First-principles data

formula, space group, system, method, remark, volume [Å³ per atom], experiment
La2MoSbSe2, P-4m2, at 1 GPa, LDA, -, 24.8, -
V3Sb2, No. 166, -, r2SCAN, -, 17.8, -
GaIn2As3, No. 44, -, r2SCAN, -, 26.5, -
ordered Ge0.5Si0.5O2, No. 4, +1.6% uniaxial strain along [001], PBEsol, -, 15.0, -
sodium hydrogen fluoride, No. 166, -, RPBE, -, 13.4, volume 11.98 Å³/atom (diffraction)
ordered NbAs0.25P0.75, No. 8, +1.6% biaxial strain in the (100) plane, PET-MAD-S 1.6 (machine-learned potential), -, 16.6, -
Co3PdFe3, R3, -, revPBE, -, 12.3, -
SrC2-II, C2/c, -1% uniaxial strain along [001], LDA, -, 18.0, unstrained SrC2 (C2/c): volume 19.25 Å³/atom (diffraction)
Cd3S2Se, R3, -, r2SCAN, -, 26.6, -
Ruddlesden-Popper barium orthostannate, -, +3% biaxial strain in the (110) plane, PBEsol, -, 16.9, unstrained Ba2SnO4 (I4/mmm): volume 16.17 Å³/atom (diffraction)
Pb2CGe, No. 156, -, rev-vdW-DF2, -, 24.1, -
VTaS5, No. 107, -, PBE, -, 31.9, -
AuCuSn2, P3m1, -, CHGNet 0.3.0 (machine-learned potential), -, 21.5, -
Mn4CdP4S, No. 139, -, PBEsol, -, 16.8, -
pyrite-type platinum diantimonide, No. 205, +2% biaxial strain in the (001) plane, PET-OMat-S (machine-learned potential), -, 24.0, unstrained PtSb2 (Pa-3): volume 22.28 Å³/atom (diffraction)
Nb3Ta2ZrN6, No. 8, -0.75% uniaxial strain along [001], PBEsol, -, 10.6, -
SnGeSi4O12, No. 5, -1.6% biaxial strain in the (001) plane, rigid-ion Morse (force field), -, 13.7, -
Sn2Cu3Ni3, No. 166, -, PBEsol, -, 13.1, -
hcp zirconium, -, +1% uniaxial strain along [11-20], EAM (force field), -, 23.5, unstrained Zr (P63/mmc): volume 23.28 Å³/atom (diffraction)
cobalt(II) selenide, No. 194, -, CHGNet 0.3.0 (machine-learned potential), doubtful: it relaxed to a cell whose proportions differ from the given one's by over 8%, 14.3, volume 15.12 Å³/atom (diffraction)
PbCd3Se4, No. 221, -, PBE, -, 25.3, -
C40 Sn2Hf, -, -1.2% biaxial strain in the (0001) plane, r2SCAN+SOC, -, 21.8, -
BiK3O3, No. 198, -1.5% biaxial strain in the (111) plane, PBEsol, -, 20.4, -
PtRuBe2, No. 123, at 4 GPa, PBEsol, -, 10.6, -
PtRu9, No. 187, -1.5% biaxial strain in the (10-10) plane, r2SCAN, -, 13.4, -
ZnMg6Se7, No. 166, -, MACE-MPA-0 (machine-learned potential), -, 20.6, -
Pb2CO2, No. 119, -, PBE+D3(BJ), -, 16.4, -
ordered W0.375Mo0.625N, No. 156, -, r2SCAN, -, 10.1, -
ordered Hf0.25Zr0.75Se2, No. 164, +1.5% biaxial strain in the (0001) plane, MACE-MPA-0+D3(BJ) (machine-learned potential), -, 25.1, -
WNbGeSi3, No. 38, -, PBE, -, 14.7, -
Al2NAs, P3m1, -, PBE, -, 16.3, -
CeVO4, I41/amd, -, SevenNet-l3i5 (machine-learned potential), -, 14.6, volume 14.62 Å³/atom (diffraction)